How well do first-principles methods describe C8H4N2 (P21/c)?

### Volume
| source | value | notes |
|---|---|---|
| rVV10 | 10.94 Å³/atom | calculated |
| HSE06+D3 | 11.41 Å³/atom | calculated |
| PET-OMat-S+D3(BJ) (machine-learned potential) | 10.93 Å³/atom | calculated |
| r2SCAN+rVV10 | 10.83 Å³/atom | calculated |
| r2SCAN+D3(BJ) | 10.95 Å³/atom | calculated |
| expt. | 11.77 Å³/atom | 293 K, diffraction |